DFT results

We ran r2SCAN on Sc2CoIn [P4/mmm] (-1% biaxial strain in the (100) plane) and found that its c is 7.034 Å, its volumetric mass density is 5.809 g/cm^3, its mean nearest-neighbour (NN) spacing is 2.835 Å, its minimum first-shell coordination distance d_min of Sc is 2.756 Å, its largest Sc–ligand distance in the first coordination shell is 3.302 Å and its (100) out-of-plane strain is 0.756 %.
We ran HSE06 on Na₂LiTaS₄ [P-42m] (uniaxial [100] strain of -2%) and found that its c is 6.119 Å, its volumetric mass density is 2.099 g/cm^3, its mean nearest-neighbour (NN) spacing is 2.441 Å, its minimum first-shell coordination distance d_min of Li is 2.500 Å, its largest Li–ligand distance in the first coordination shell is 2.500 Å and its mean transverse strain ε_trans is 0.149 %.
We ran r2SCAN on Ga5PAsSb3 [R3m] (remark: doubtful: two programs disagree under PBEsol) and found that its c is 51.25 Å.
Measurements on SbNS2F6 (C2/m) find a = 9.74, b = 6.644, c = 5.334 Å (single crystal, 183.2 K, single-crystal X-ray diffraction, on the paper's own axes). When SbNS2F6 [C2/m] (at 3 GPa) is calculated with r2SCAN+D3(BJ) (remark: doubtful), the c is 5.148 Å.
As measured, PbF4 (I4/mmm) has a = 4.247, c = 8.028 Å. We ran rev-vdW-DF2 on PbF₄ [I4/mmm] (remark: doubtful) and found that its c is 8.001 Å.
When Mg2Zn3Al [R-3m] (+1.6% biaxial strain in the (0001) plane) is calculated with r2SCAN (remark: doubtful: the k-mesh, or the interpolation on it, may be too coarse), the c is 12.59 Å, the minimum first-shell coordination distance d_min of Zn is 2.595 Å and the (0001) out-of-plane strain is -1.436 %.
When BaO2 (I4/mmm) is measured, c = 6.841 Å (CaC2 type). We ran HSE06 on CaC2-type BaO₂ (remark: doubtful: two programs disagree under PBEsol) and found that its c is 6.857 Å.
When AuCd [R-3m] is calculated with r2SCAN (remark: doubtful: two programs disagree under PBEsol), the c is 14.04 Å.
We ran HSE06 on Ga4AsPSb2 [I-4] (+1% uniaxial strain along [100]) and found that its c is 11.62 Å, its volumetric mass density is 5.195 g/cm^3, its mean nearest-neighbour (NN) spacing is 2.468 Å, its minimum first-shell coordination distance d_min of Ga is 2.397 Å, its largest Ga–ligand distance in the first coordination shell is 2.652 Å and its mean transverse strain ε_trans is -0.292 %.
We ran r2SCAN on Ga4Al2P3As3 [P-4m2] (+3% uniaxial strain along [100]) and found that its c is 16.45 Å, its volumetric mass density is 4.114 g/cm^3, its mean nearest-neighbour (NN) spacing is 2.404 Å, its minimum first-shell coordination distance d_min of As is 2.437 Å, its largest As–ligand distance in the first coordination shell is 2.463 Å and its mean transverse strain ε_trans is -0.688 %.
When Y6BiO12 [R-3] (-1.5% biaxial strain in the (11-20) plane) is calculated with r2SCAN, the c is 9.201 Å, the volumetric mass density is 5.955 g/cm^3, the mean nearest-neighbour (NN) spacing is 2.169 Å, the minimum first-shell coordination distance d_min of O is 2.082 Å, the largest O–ligand distance in the first coordination shell is 2.353 Å and the (11-20) out-of-plane strain is 1.393 %.
We ran r2SCAN on Ta4Au [I4/m] (-1% biaxial strain in the (110) plane) and found that its c is 3.456 Å, its volumetric mass density is 17.27 g/cm^3, its mean nearest-neighbour (NN) spacing is 2.815 Å, its minimum first-shell coordination distance d_min of Au is 2.877 Å, its largest Au–ligand distance in the first coordination shell is 3.456 Å and its (110) out-of-plane strain is 1.206 %.
In experiments on unstrained KBe2BO3F2 (R32), a = 4.427, c = 18.744 Å and the density is 2.4 g/cm³ (single crystal). When KBe₂BO₃F₂ [R32] ((10-10)-plane biaxial strain: -2.25%) is calculated with r2SCAN, the c is 18.12 Å, the volumetric mass density is 2.531 g/cm^3, the mean nearest-neighbour (NN) spacing is 1.578 Å, the minimum first-shell coordination distance d_min of F is 1.516 Å, the largest F–ligand distance in the first coordination shell is 1.516 Å and the (10-10) out-of-plane strain is 0.889 %.
We ran r2SCAN on InAlPSb [R3m] (uniaxial [1-100] strain of +2.4%) and found that its c is 41.83 Å, its volumetric mass density is 4.404 g/cm^3, its mean nearest-neighbour (NN) spacing is 2.543 Å, its minimum first-shell coordination distance d_min of Sb is 2.642 Å, its largest Sb–ligand distance in the first coordination shell is 2.819 Å and its mean transverse strain ε_trans is -0.591 %.
As measured, unstrained KYS2 (R-3m) has c = 21.884 Å (X-ray diffraction). We ran r2SCAN on KYS₂ [R-3m] ((11-20)-plane biaxial strain: +1%) and found that its c is 22.16 Å, its volumetric mass density is 3.036 g/cm^3, its mean nearest-neighbour (NN) spacing is 2.878 Å, its minimum first-shell coordination distance d_min of K is 3.208 Å, its largest K–ligand distance in the first coordination shell is 3.231 Å and its (11-20) out-of-plane strain is -0.496 %.
We ran r2SCAN on Hf₂SnSb₃ [P-4m2] ((100)-plane biaxial strain: +1.5%) and found that its c is 8.792 Å, its volumetric mass density is 9.606 g/cm^3, its mean nearest-neighbour (NN) spacing is 2.993 Å, its minimum first-shell coordination distance d_min of Sn is 2.876 Å, its largest Sn–ligand distance in the first coordination shell is 3.106 Å and its (100) out-of-plane strain is -1.160 %.